Compound, Symmetry, System, Method, Result, experiment
MoCr, Imma, -, r2SCAN, electric field gradient (EFG) Vzz at molybdenum nuclei 1.76 ×10²¹ V/m²; ηQ(Mo) 0.82; magnitude of the Mo quadrupole coupling constant 0.935 MHz; highest Mo NQR frequency 0.255 MHz; electric field gradient (EFG) Vzz at chromium nuclei 1.16 ×10²¹ V/m²; ηQ(Cr) 0.86, -
AlZrHf, P6₃/mmc, -, r2SCAN, L* (CIELAB colour) 76; a* -2; yellowness (b*) -1; chroma in the CIE L*a*b* colour space 2, -
Cu₁₅Mn₂La₂, R3̄m, -, r2SCAN, magnetic moment 0.00 μB per atom, -
PaGaSrO₅, C2/c, -, r2SCAN shifted to the HSE06 gap, refractive index at 589 nm in a direction 27° from the a axis 1.85; refractive index nb at 589 nm 1.87; RI at 589 nm (50° from the c axis) 1.87, -
Ga₂CuSc₂, C2/m, -, r2SCAN, average volume per atom 17.8 Å³/atom, -
KN₂SO₂F₅, P2₁/m, -, r2SCAN+rVV10 shifted to the HSE06 gap, direct absorption edge (α = 1 μm⁻¹) 5.54 eV; calculated absorption onset relative to the band gap 0.05 eV; direct absorption edge (α = 10 μm⁻¹) 5.83 eV; α_direct at λ = 589 nm 0.00 per μm; ideal solar cell efficiency for a 0.5 μm thick absorber with direct absorption only 0.0 %, -
AcRu2B2, Fddd, -, r2SCAN, "ε″ (interband, 3 eV) 14; ε″ (interband, 5 eV) 9.4", -
Co₃Mn, I4/mmm, -, r2SCAN, manganese site moment 3.52 μB, "Co0.75Mn0.25 (alloy, Fm-3m): ordered moment 0.21 μB (for Mn, average moment)"
VSb₂Se₄, C2/m, -, r2SCAN+rVV10, mean energy of the filled selenium 4p states measured from the valence band edge -3.64 eV, -
InK₂CsCl₄, P2/m, -, r2SCAN+rVV10, distance to the convex hull 75 meV per atom; atomization energy per atom 3.25 eV/atom; density 2.92 g cm⁻³, -
La2RuIr3Sb4, P-4m2, -, r2SCAN, bulk modulus 141 GPa, -
AcRh2Sn, R-3m, 119Sn Mössbauer spectrum, r2SCAN, δ(Sn) relative to CaSnO₃ or SnO₂ 1.59 mm/s; nuclear quadrupole splitting of Sn -1.30 mm/s; electric field gradient (EFG) Vzz at tin nuclei 15.7 ×10²¹ V/m²; ηQ(Sn) 0.00, -
V₂Zn₃Pb₃PoO₁₄, P321, -, r2SCAN, 6s orbital population per Pb atom (occupied states) 1.9; mean energy of the filled lead 6s states measured from the valence band edge -5.15 eV; 6p orbital population per Pb atom (occupied states) 0.8; mean energy of the filled lead 6p states measured from the valence band edge -2.67 eV; 3d orbital population per Zn atom (occupied states) 9.9; mean energy of the filled zinc 3d states measured from the valence band edge -4.08 eV, -
Fe₃Mo₂Ge, R3̄m, -, r2SCAN, electric field gradient (EFG) Vzz at molybdenum nuclei -4.57 ×10²¹ V/m²; ηQ(Mo) 0.00; magnitude of the Mo quadrupole coupling constant 2.43 MHz; highest Mo NQR frequency 0.729 MHz; electric field gradient (EFG) Vzz at iron nuclei -5.30 ×10²¹ V/m²; ηQ(Fe) 0.92, -
BiAgS₂, C2/c, -, HSE06, calculated lowest direct bandgap 1.89 eV; calculated band gap with SOC 1.39 eV; calculated Eg^dir (with SOC) 1.53 eV, "BiAgS2 (cubic distorted rocksalt, Fm-3m): optical gap 0.9 eV (bulk)"
Pd₆Y₂P, Fm3̄m, -, r2SCAN, "absorption cross section per particle volume (C_abs/V) for a small sphere immersed in water, 400 to 700 nm 16 μm²/μm³; absorption cross section per particle volume (C_abs/V) for a small sphere immersed in water, 700 to 1350 nm 10 μm²/μm³", -